DFT results

r2SCAN meta-GGA run on Zr6RhGa [R-3, no. 148] finished: unscreened Drude plasma energy = 3.11 eV, lowest volume plasmon energy Ep = 16.17 eV, −ε1/ε2 at 633 nm = 0.36, total solar absorptance of an opaque surface = 34 %, daylight transmittance of a 10 nm film = 19 %, width of the photon-energy range with hyperbolic dispersion = 0.00 eV
r2SCAN meta-GGA run on La3IrIn3Si2 [P-62m, no. 189] finished: unscreened Drude plasma energy = 2.41 eV, smallest eigenvalue of the unscreened plasma frequency tensor = 2.05 eV, lowest volume plasmon energy Ep = 13.05 eV, total solar absorptance of an opaque surface = 49 %, daylight transmittance of a 10 nm film = 21 %, width of the photon-energy range with hyperbolic dispersion = 0.00 eV
r2SCAN meta-GGA run on Mg6Rh5Cu [Immm, no. 71] finished: unscreened Drude plasma energy = 5.13 eV, smallest eigenvalue of the unscreened plasma frequency tensor = 4.82 eV, lowest volume plasmon energy Ep = 15.10 eV, −ε1/ε2 at 633 nm = 0.49, total solar absorptance of an opaque surface = 34 %, daylight transmittance of a 10 nm film = 28 %
r2SCAN meta-GGA run on ErNiGa [Pnma, no. 62] finished: unscreened Drude plasma energy = 3.66 eV, smallest eigenvalue of the unscreened plasma frequency tensor = 2.92 eV, lowest volume plasmon energy Ep = 14.49 eV, −ε1/ε2 at 633 nm = 0.15, total solar absorptance of an opaque surface = 40 %, daylight transmittance of a 10 nm film = 28 %
r2SCAN meta-GGA run on Pt2In3 [P-3m1, no. 164] finished: unscreened Drude plasma energy = 5.40 eV, smallest eigenvalue of the unscreened plasma frequency tensor = 4.24 eV, lowest volume plasmon energy Ep = 12.25 eV, total solar absorptance of an opaque surface = 43 %, daylight transmittance of a 10 nm film = 20 %, width of the photon-energy range with hyperbolic dispersion = 0.00 eV
r2SCAN meta-GGA run on CuIn2Ga8 [P4/mmm, no. 123] finished: unscreened Drude plasma energy = 7.89 eV, smallest eigenvalue of the unscreened plasma frequency tensor = 5.66 eV, lowest volume plasmon energy Ep = 13.20 eV, −ε1/ε2 at 633 nm = 1.7, total solar absorptance of an opaque surface = 14 %, daylight transmittance of a 10 nm film = 13 %
r2SCAN meta-GGA run on CeCu2Ge2 [I4/mmm] finished: unscreened Drude plasma energy = 3.27 eV, lowest volume plasmon energy Ep = 15.32 eV, total solar absorptance of an opaque surface = 45 %, daylight transmittance of a 10 nm film = 26 %, average imaginary part of the interband relative permittivity (800–2500 nm) = 39 [observed: CeCu2Ge2 (I4/mmm): plasma energy 5.28 eV (film, 295 K, FTIR transmission up to 7000 cm-1)]
r2SCAN meta-GGA run on Y3InB [Pm-3m, no. 221] finished: unscreened Drude plasma energy = 2.90 eV, lowest volume plasmon energy Ep = 12.99 eV, total solar absorptance of an opaque surface = 53 %, daylight transmittance of a 10 nm film = 40 %, average imaginary part of the interband relative permittivity (800–2500 nm) = 19
r2SCAN meta-GGA run on PuNi3-type YNi3 finished: unscreened Drude plasma energy = 2.82 eV, smallest eigenvalue of the unscreened plasma frequency tensor = 2.57 eV, lowest volume plasmon energy Ep = 10.35 eV, −ε1/ε2 at 633 nm = 0.27, total solar absorptance of an opaque surface = 36 %, daylight transmittance of a 10 nm film = 21 %
r2SCAN meta-GGA run on BaIn6Sn [P4/mmm] finished: unscreened Drude plasma energy = 4.96 eV, smallest eigenvalue of the unscreened plasma frequency tensor = 2.38 eV, lowest volume plasmon energy Ep = 10.77 eV, −ε1/ε2 at 633 nm = 0.14, total solar absorptance of an opaque surface = 33 %, daylight transmittance of a 10 nm film = 16 %
r2SCAN meta-GGA run on Ti8C5O3 [R-3m] finished: unscreened Drude plasma energy = 4.33 eV, smallest eigenvalue of the unscreened plasma frequency tensor = 3.48 eV, lowest volume plasmon energy Ep = 11.22 eV, −ε1/ε2 at 633 nm = 0.12, total solar absorptance of an opaque surface = 45 %, daylight transmittance of a 10 nm film = 46 %
r2SCAN meta-GGA run on Hf2Ta3Ru [P6_3/mmc, no. 194] finished: unscreened Drude plasma energy = 3.03 eV, smallest eigenvalue of the unscreened plasma frequency tensor = 2.07 eV, lowest volume plasmon energy Ep = 19.39 eV, −ε1/ε2 at 633 nm = 0.14, total solar absorptance of an opaque surface = 38 %, daylight transmittance of a 10 nm film = 17 %
r²SCAN+rVV10 run on VSe2 [R-3m] finished: unscreened Drude plasma energy = 1.59 eV, smallest eigenvalue of the unscreened plasma frequency tensor = 0.22 eV, lowest volume plasmon energy Ep = 6.92 eV, total solar absorptance of an opaque surface = 58 %, daylight transmittance of a 10 nm film = 44 %, width of the photon-energy range with hyperbolic dispersion = 0.00 eV
r2SCAN meta-GGA run on Y3Ir4Sn4 [Immm, no. 71] finished: unscreened Drude plasma energy = 3.27 eV, smallest eigenvalue of the unscreened plasma frequency tensor = 2.27 eV, lowest volume plasmon energy Ep = 14.82 eV, total solar absorptance of an opaque surface = 47 %, daylight transmittance of a 10 nm film = 33 %, width of the photon-energy range with hyperbolic dispersion = 0.00 eV
r2SCAN meta-GGA run on Sr3Pd4Al2 [C2/m, no. 12] finished: unscreened Drude plasma energy = 4.11 eV, smallest eigenvalue of the unscreened plasma frequency tensor = 2.36 eV, lowest volume plasmon energy Ep = 6.93 eV, −ε1/ε2 at 633 nm = 1.0, total solar absorptance of an opaque surface = 36 %, daylight transmittance of a 10 nm film = 50 %
r2SCAN meta-GGA run on CuAuSi [Fmmm, no. 69] finished: unscreened Drude plasma energy = 4.62 eV, smallest eigenvalue of the unscreened plasma frequency tensor = 3.78 eV, lowest volume plasmon energy Ep = 17.19 eV, −ε1/ε2 at 633 nm = 0.03, total solar absorptance of an opaque surface = 41 %, daylight transmittance of a 10 nm film = 17 %
r2SCAN meta-GGA run on Pd3Zn [I4/mmm] finished: unscreened Drude plasma energy = 4.43 eV, smallest eigenvalue of the unscreened plasma frequency tensor = 3.95 eV, −ε1/ε2 at 633 nm = 0.28, total solar absorptance of an opaque surface = 37 %, daylight transmittance of a 10 nm film = 21 %, width of the photon-energy range with hyperbolic dispersion = 0.00 eV
r2SCAN meta-GGA run on Pt2RhS4 [Imma, no. 74] finished: unscreened Drude plasma energy = 2.63 eV, smallest eigenvalue of the unscreened plasma frequency tensor = 2.54 eV, lowest volume plasmon energy Ep = 22.05 eV, total solar absorptance of an opaque surface = 52 %, daylight transmittance of a 10 nm film = 23 %, width of the photon-energy range with hyperbolic dispersion = 0.00 eV
r2SCAN meta-GGA run on MnRuRhSn [F-43m, no. 216] finished: unscreened Drude plasma energy = 3.95 eV, lowest volume plasmon energy Ep = 18.09 eV, total solar absorptance of an opaque surface = 49 %, daylight transmittance of a 10 nm film = 24 %, average imaginary part of the interband relative permittivity (800–2500 nm) = 21
r2SCAN meta-GGA run on Sr3Ag2Zn2 [C2/m, no. 12] finished: unscreened Drude plasma energy = 3.48 eV, smallest eigenvalue of the unscreened plasma frequency tensor = 2.52 eV, lowest volume plasmon energy Ep = 4.31 eV, extent of the optically clear region above the plasmon energy = 0.00 eV, −ε1/ε2 at 633 nm = 1.0, total solar absorptance of an opaque surface = 31 %
r2SCAN meta-GGA run on Ta2PdPt9 [P4/mmm] finished: unscreened Drude plasma energy = 3.61 eV, smallest eigenvalue of the unscreened plasma frequency tensor = 2.45 eV, total solar absorptance of an opaque surface = 38 %, daylight transmittance of a 10 nm film = 12 %, width of the photon-energy range with hyperbolic dispersion = 0.00 eV, average imaginary part of the interband relative permittivity (800–2500 nm) = 44
r2SCAN meta-GGA run on Sc4PdAu2Zn [R-3m, no. 166] finished: unscreened Drude plasma energy = 4.29 eV, smallest eigenvalue of the unscreened plasma frequency tensor = 3.81 eV, lowest volume plasmon energy Ep = 12.56 eV, −ε1/ε2 at 633 nm = 0.36, total solar absorptance of an opaque surface = 42 %, daylight transmittance of a 10 nm film = 51 %
r2SCAN meta-GGA run on Ti3PtN [Imma, no. 74] finished: unscreened Drude plasma energy = 2.35 eV, smallest eigenvalue of the unscreened plasma frequency tensor = 1.95 eV, lowest volume plasmon energy Ep = 13.69 eV, total solar absorptance of an opaque surface = 46 %, daylight transmittance of a 10 nm film = 26 %, width of the photon-energy range with hyperbolic dispersion = 0.00 eV
r2SCAN meta-GGA run on Mo5NiRh6 [Immm] finished: unscreened Drude plasma energy = 3.94 eV, smallest eigenvalue of the unscreened plasma frequency tensor = 3.19 eV, lowest volume plasmon energy Ep = 9.96 eV, −ε1/ε2 at 633 nm = 0.23, total solar absorptance of an opaque surface = 29 %, daylight transmittance of a 10 nm film = 9 %
r2SCAN meta-GGA run on Fe2CoAl [Pmmm, no. 47] finished: unscreened Drude plasma energy = 5.34 eV, smallest eigenvalue of the unscreened plasma frequency tensor = 5.23 eV, lowest volume plasmon energy Ep = 17.30 eV, −ε1/ε2 at 633 nm = 0.18, total solar absorptance of an opaque surface = 40 %, daylight transmittance of a 10 nm film = 27 %
r²SCAN+U run on tetragonal spinel copper manganite finished: unscreened Drude plasma energy = 1.56 eV, smallest eigenvalue of the unscreened plasma frequency tensor = 1.19 eV, lowest volume plasmon energy Ep = 2.38 eV, extent of the optically clear region above the plasmon energy = 0.70 eV, −ε1/ε2 at 633 nm = 0.26, total solar absorptance of an opaque surface = 66 %
r2SCAN meta-GGA run on Hf4CNS2 [P-3m1, no. 164] finished: unscreened Drude plasma energy = 4.52 eV, smallest eigenvalue of the unscreened plasma frequency tensor = 3.20 eV, lowest volume plasmon energy Ep = 21.34 eV, −ε1/ε2 at 633 nm = 0.15, total solar absorptance of an opaque surface = 43 %, daylight transmittance of a 10 nm film = 32 %
r2SCAN meta-GGA run on TiPd6Ag [P4/mmm, no. 123] finished: unscreened Drude plasma energy = 4.69 eV, smallest eigenvalue of the unscreened plasma frequency tensor = 3.98 eV, lowest volume plasmon energy Ep = 8.33 eV, −ε1/ε2 at 633 nm = 0.19, total solar absorptance of an opaque surface = 35 %, daylight transmittance of a 10 nm film = 13 %
r2SCAN meta-GGA run on LaCu5Ga2 [Immm, no. 71] finished: unscreened Drude plasma energy = 5.15 eV, smallest eigenvalue of the unscreened plasma frequency tensor = 4.63 eV, lowest volume plasmon energy Ep = 13.29 eV, −ε1/ε2 at 633 nm = 1.3, total solar absorptance of an opaque surface = 29 %, daylight transmittance of a 10 nm film = 39 %
r²SCAN+rVV10 run on Ba2MgAu4Sb3 [P-4m2, no. 115] finished: unscreened Drude plasma energy = 3.49 eV, smallest eigenvalue of the unscreened plasma frequency tensor = 2.71 eV, lowest volume plasmon energy Ep = 11.53 eV, total solar absorptance of an opaque surface = 48 %, daylight transmittance of a 10 nm film = 24 %, width of the photon-energy range with hyperbolic dispersion = 0.00 eV
r2SCAN meta-GGA run on Zr4Ru7P6 [Im-3m, no. 229] finished: unscreened Drude plasma energy = 1.85 eV, lowest volume plasmon energy Ep = 21.31 eV, total solar absorptance of an opaque surface = 48 %, daylight transmittance of a 10 nm film = 19 %, average imaginary part of the interband relative permittivity (800–2500 nm) = 19
r2SCAN meta-GGA run on LaNi3Ga [Imma, no. 74] finished: unscreened Drude plasma energy = 2.62 eV, smallest eigenvalue of the unscreened plasma frequency tensor = 2.35 eV, lowest volume plasmon energy Ep = 12.50 eV, −ε1/ε2 at 633 nm = 0.46, total solar absorptance of an opaque surface = 38 %, daylight transmittance of a 10 nm film = 25 %